Simulation summary

crystal; space group; case; theory; remark; result; experiment
ordered Sn₀.₅Ge₀.₅Se₀.₅S₀.₅; Pmc2₁; -; Boltzmann equation in r²SCAN+rVV10; -; "proportion of κ_L due to wave-like phonon tunnelling at room temperature (Boltzmann equation, r2SCAN) 4.83 %; κ_L,max/κ_L,min at room temperature (r2SCAN, BTE) 3.23; lowest principal lattice thermal conductivity at room temperature from the phonon Boltzmann equation with r2SCAN force constants 1.03 W/m·K; mean relative phonon linewidth at room temperature (BTE, r2SCAN) 2.46 %; BTE-calculated mean phonon thermal conductivity κ_ph at room temperature using the r²SCAN functional 1.92 W/m·K"; -
Cd1 F5 In1 O1 Zn1; Pca2₁; -; r²SCAN+rVV10; -; "DOS effective mass of electrons m_de 0.37 m₀; density of states effective mass of holes m_dh 8.41 m₀; smallest splitting between the lowest and next conduction bands near the conduction band minimum 0.70 eV; electron effective mass in the lightest direction 0.35 m₀; electron effective mass in the heaviest direction 0.39 m₀; splitting between the spin-up and spin-down conduction band minima 0.00 eV"; -
Re2Os; P63/mmc; -; optB86b-vdW; -; atomic volume 15 Å³ per atom; -
Rb3TlRe4Te10; R3; -; r²SCAN+rVV10; -; "mass density 6.42 g cm⁻³; atomisation energy per atom 3.90 eV per atom"; -
ordered Ta₀.₅Nb₀.₅O; R-3m; -; r²SCAN; -; bulk modulus K 270 GPa; -
chalcopyrite AgAlTe₂; -; temperature: 600, bands: hse06, carriers: holes, doping: 19; AMSET without the carriers' screening of phonons (r²SCAN's bands fitted to HSE06's, with spin-orbit coupling); -; "hole mobility at 600 K (AMSET) 39 cm²/Vs; AMSET hole mobility along the second-best axis at 600 K 36 cm²/Vs; POP share of the total hole scattering rate at 600 K (pure crystal) 93 %; intrinsic hole–polar-phonon scattering rate at 600 K 72.1 per ps; μ_h (p = 10¹⁹ cm⁻³, 600 K, AMSET) 28 cm²/Vs; electrical conductivity σ computed with AMSET for 10¹⁹ cm⁻³ hole doping at 600 K 45 S/cm"; -
Cd2 Ge1 Hg2 S6; Cc; -; HSE; -; calculated E_g^dir 1.79 eV; -
Al1 Ge2 K3 Li2 S8; P1; temperature: 300; r²SCAN; -; "LTC in the direction of easiest heat flow at room temperature from the phonon Boltzmann equation at the r2SCAN level 0.76 W/m·K; Tr(κ_L)/3 of the isotopically pure material at room temperature (BTE, r2SCAN functional) 0.50 W/m·K; proportion of heat-carrying phonon scattering due to four-phonon interactions in an r2SCAN BTE calculation at room temperature 23.1 %; cutoff MFP giving half of the total lattice thermal conductivity at room temperature by the BTE with the r2SCAN meta-GGA 5.6 nm; lattice thermal conductivity κ_a at room temperature from r2SCAN BTE calculations 0.40 W/m·K; r2SCAN lattice thermal conductivity κ_L in the b direction at room temperature from the phonon Boltzmann equation 0.43 W/m·K"; -
O8 Pt3 Sn1; R-3m; -; HSE; -; atomic volume 14 Å³ per atom; -
Cu1 Li2 O4 Ti1; C2/m; -; r²SCAN+U; -; bulk modulus K 70 GPa; -
AlB2-type MgB2; P6/mmm; -; r²SCAN; -; E_form -0.2 eV per atom; formation enthalpy -51.5 kJ/mol (calorimetry)
ordered Cd₀.₅Zn₀.₅O; Pmc2₁; -; HSE; -; E_form -1.3 eV per atom; -
Hf3TeSe5; P31m; -; r²SCAN+rVV10; -; E_form -1.4 eV per atom; -
Ba2 Se2 Te2 Zr1; I4/mmm; -; r²SCAN+rVV10; -; magnetization M 0.0 μB per atom; -
Bi2 S3; P-3m1; -; r²SCAN+rVV10; -; "mass density 6.44 g cm⁻³; energy above the convex hull of competing phases 34 meV/atom; atomisation energy per atom 3.26 eV per atom"; "Bi2 S3 (Pnma): cohesive energy 1393.7 kJ/mol (298 K, standard enthalpy of atomisation); Bi2 S3 (orthorhombic, Pnma): density 6.78 g/cm³ (298 K)"
ScV₂MoC₃H; R3m; -; r²SCAN; -; "modulus of rigidity 145 GPa; E 365 GPa"; -
Cd2 Hg1 S2 Se1; I-4m2; bands: hse06, direction: fastest, kelvin: 300, field: 100, length: 50; ensemble Monte Carlo (on r²SCAN's valleys corrected by HSE06); -; "electron peak velocity v_peak 2.06 10⁷ cm/s; field E at which electron v_d reaches 90% of v_max 25 kV/cm; electron v_avg from x = 0 to 50 nm under an applied field of 100 kV/cm 3.50 10⁷ cm/s; μ_e along the field (Monte Carlo) 870 cm²/Vs"; -
C1 Ta3 V2 W1; Fd-3m; -; r²SCAN, quasi-harmonic to first order; -; "average linear CTE at room temperature (r2SCAN) 5.2 ppm/°C; average linear thermal expansion coefficient from 300 to 1000 K calculated with r2SCAN 5.8 ppm/°C; Grüneisen γ (300 K, r²SCAN) 1.50; constant-volume thermal pressure coefficient at room temperature from the r2SCAN functional 3.80 MPa/K"; -
Ga2Al3SI9; P-1; -; r²SCAN with the gap of HSE06, with independent particles; -; "film extinction coefficient at 193 nm 1.19; optical constant n of the film at a wavelength of 193 nm 2.26"; -
Be1 Cd4 S5; I-4; -; r²SCAN; -; bulk modulus K 66 GPa; -
Hf5Al6C9; R-3m; -; r²SCAN; -; E_form -0.7 eV per atom; -
Lu4 O9 Sr3; R32; -; HSE06 with spin-orbit coupling where it matters, at 300 K; -; m*_DOS,e (HSE06) 0.46 m₀; -
AlN; P3m1; -; r²SCAN; -; "ε_inf 4.23; lowest Γ-point optical vibrational wavenumber 47 cm⁻¹; frequency of the highest optical mode at the Γ point (LO–TO splitting included) 918 cm⁻¹; mean polar phonon frequency 662 cm⁻¹"; AlN (P63mc): electronic permittivity 4.6
Ba4 Ga2 H2 Li2 P4 S2 Sr1; P2₁/c; -; r²SCAN; -; atomic volume 24 Å³ per atom; -
Cs1 Li1 Te3 Y1(130) slab; Cmcm; -; r²SCAN+rVV10; -; surface formation energy 0.3 J/m^2; -
ordered Na₀.₂₅Li₂.₇₅P; R-3m; -; r²SCAN+rVV10; -; atomic volume 13 Å³ per atom; -
H6 Ir1 Y1; R-3m; -; r²SCAN; -; E_form -0.5 eV per atom; -
Ge1 O2; I4₁/amd; -; GGA-PBEsol; -; atomic volume 11 Å³ per atom; Ge1 O2 (P42/mnm): volume 9.22 Å³/atom (diffraction)
B2 Cu2 K1 S6 Sc1; P-3; -; HSE; -; static dielectric constant κ 8; -
ordered Ga₀.₅Al₀.₅BO₃(10-14) slab; R-3; -; r²SCAN; -; surface formation energy 1.0 J/m^2; -
TbInF4; P3m1; -; r²SCAN; -; atomic volume 17 Å³ per atom; -
Rb2Mo3O9(SeO3); P31c; (10-12) surface; r²SCAN; perhaps lowered by a distortion; surface formation energy 0.4 J/m^2; -